Simulation summary

DFT-PBE gives orthorhombic Zr$_{4}$CON$_{2}$ [Pmmm] a computed bandgap energy of 0.0 eV. r2SCAN, of the electrons alone, at long wavelengths gives monoclinic PbSrO$_{2}$ [C2/c] a refr. index of 2.318 and a Δn of 0.074. DFT (r2SCAN) gives tetragonal CaB$_{5}$As [P4mm] a solar absorptance of a flat surface of 51 %, a Q$_{LSP}$ (−ε′/ε″) at 800 nm of 2.17, a reflectance at 800 nm of 41 %, a light transmittance τ$_{v}$ of a layer of thickness 10 nm under daylight illumination of 69 % and a 800 nm reflectivity contrast between light polarizations of 78 points. DFT (r2SCAN) predicts that BiO(IO3) [P21] has a density of 6.60 g/cm3, an energy relative to competing phases of 76 meV per atom and an energy of cohesion of 3.20 eV/atom. an independent-particle absorption spectrum (r2SCAN+rVV10, shifted to HSE06's gap) predicts that hexagonal CuK$_{5}$Sb$_{2}$ [P6$_{3}$/mmc] has a maximum theoretical power conversion efficiency (PCE) of a solar absorber layer 50 nm thick of 10.7 %, a 589 nm birefringence of 1.619, a 589 nm refractive index of 3.36 and a computed absorption onset relative to the band gap of 0.64 eV. an independent-particle absorption spectrum (r2SCAN, shifted to HSE06's gap) gives LiTiRhSn [F-43m] an independent-particle electronic dielectric constant of 17.37, an IPA birefringence Δn(0) in the static limit of 0.000, a static refractive index in the independent-particle approximation of 4.17, a spread of the absorption onset energy E$_{onset}$ between polarisations of 0.00 eV and a computed absorption onset relative to the band gap of 0.46 eV. phonons alone in r2SCAN, at 300 K gives cubic Pd$_{4}$LaNa [F$\bar{4}$3m] a r2SCAN electron mean free path at 300 K of 5.5 nm. r2SCAN+rVV10 predicts that orthorhombic RuSnSe [Pmn2$_{1}$] has a density of 8.52 g/cm3, an energy relative to competing phases of 18 meV per atom and an energy of cohesion of 4.61 eV/atom. DFT-PBEsol gives Ga3Si5P2 [Pmma] a volume of 20 Å³/atom. hybrid DFT (HSE06) predicts that InGa3AsP3 [Pmm2] has a computed bandgap energy of 1.6 eV. DFT (r2SCAN) gives orthorhombic Pd$_{5}$ScH$_{4}$ [Cmmm] a magnetic moment per atom of 0.0 μB/atom. DFT (r2SCAN) gives orthorhombic Pt$_{2}$Li$_{2}$H$_{3}$ [Cmmm] a bulk resistivity at room temperature of 4 μΩ cm. DFT (r2SCAN) predicts that ThHg [P4/mmm] has a magnetic moment per atom of 0.0 μB/atom. r2SCAN+U predicts that wurtzite lithium fluoride (spin-paired calculation) has a formation energy from the elements of -3.1 eV/atom. Experimentally, LiF (Fm-3m) has a formation enthalpy of -612 kJ/mol (standard enthalpy). DFT (r2SCAN) predicts that tetragonal ZrScCN [P4/nmm] has a density of 5.47 g/cm3, an energy relative to competing phases of 45 meV per atom, an energy of cohesion of 7.08 eV/atom and a total density of states (TDOS) at E$_{F}$ of 0.07 per eV per atom. DFT (r2SCAN) gives ThGeO4 [F-43m] (no spin) a volume of 31 Å³/atom. In the lab, ThGeO4 (I41/amd) shows a volume of 14.24 Å³/atom (diffraction).